Simulation summary

r²SCAN+rVV10 predicts that LiTb₂RuO₆ (P2₁/c, #14) has a formation energy from the elements of -2.81 eV per atom.
DFT-HSE06 predicts that β-magnesium sulfate has a calculated Eg^dir of 7.89 eV.
DFT-r2SCAN gives the (110) surface of Ba2IrN2 (I4/mmm) a work function φ of 2.26 eV.
DFT-r2SCAN predicts that Sr₂EuTaO₆ (R3̄, #148) (remark: the magnetic order is undecided) has a largest atomic magnetic moment of 5.92 μ_B, a saturation magnetisation μ_0M_s of 0.48 T and an energy by which FM order is favored over the best competing order of 1 meV per magnetic atom.
In the lab, LaPd2Sb2 (P4/nmm) shows a band gap of 0 eV (a metal, no gap). DFT-r2SCAN gives LaPd2Sb2 (P4/nmm) a calculated band gap of 0.00 eV.
Experimentally, Li2CuO2 (Immm) has an ordered moment of 0.96 μB (for Cu, with the whole moment ascribed to copper, at 1.5 K, by neutron diffraction, on a powder) and a saturation moment per atom of 0.198 μB (single crystal, in a saturating field, 1.45 K, pulsed-field magnetization to 60 T). r²SCAN+U gives Li₂CuO₂ (lithium cuprate) (Immm, #71) a largest atomic magnetic moment of 0.66 μ_B, a saturation magnetisation μ_0M_s of 0.00 T and an energy by which FM order is favored over the best competing order of -3 meV per magnetic atom.
DFT-r2SCAN predicts that Fe₃SnSi₂ (P6/mmm, #191) has a magnetisation μ_0M computed with the r²SCAN functional of 0.00 T.
DFT-r2SCAN predicts that Mn₃Ga₂Al₂ (I4/mmm, #139) has a V/N of 14.3 A^3/atom.